- indium sulfide (In2S3) (#167), Au at the In position, 1 of 12 replaced: DFT-HSE06 theoretical widest gap near the Fermi level 1.303 eV, theoretical gap between filled and empty levels 1.303 eV [experiment: undoped In2S3 (β, I41/amd): band gap = 2.0 eV (direct)]
- Y3BiO7 (P-1): DFT-HSE06 theoretical widest gap near the Fermi level 3.282 eV, theoretical gap between filled and empty levels 3.282 eV
- AgAuGa2Se4 (I-4): DFT-HSE06 theoretical widest gap near the Fermi level 0.808 eV, theoretical gap between filled and empty levels 0.808 eV
- Zr3S2Se3Te, neutral Se-on-Zr antisite (next to 1 S, 4 Se and 1 Te) in a sheet, 27-atom cell: HSE12 theoretical widest gap near the Fermi level 1.136 eV, theoretical gap between filled and empty levels 1.136 eV
- ordered Cd0.875Zn0.125Te (#156), neutral interstitial O atom, supercell size: 48 atoms: DFT-HSE06 theoretical widest gap near the Fermi level 1.571 eV, theoretical gap between filled and empty levels 1.571 eV
- NaCaClBr2 (#63), I at the Br position, 1 of 12 replaced: HSE06+SOC theoretical widest gap near the Fermi level 4.968 eV, theoretical gap between filled and empty levels 4.968 eV
- Sr2SnO4 (Pbam), neutral Sr interstitial, 28-atom cell: HISS theoretical widest gap near the Fermi level 1.443 eV, theoretical gap between filled and empty levels 1.334 eV [experiment: undoped Sr2SnO4 (Cmce): optical gap = 4.6 eV (roughly, at an unstated temperature, by optical absorption)]
- CdZn5O6 (#8), neutral Zn-site vacancy (site 2 of 5), supercell size: 24 atoms: B3PW91 theoretical widest gap near the Fermi level 1.228 eV, theoretical gap between filled and empty levels 0.000 eV, net spin moment of the cell 2 μB, largest spin moment on one atom 0.414 μB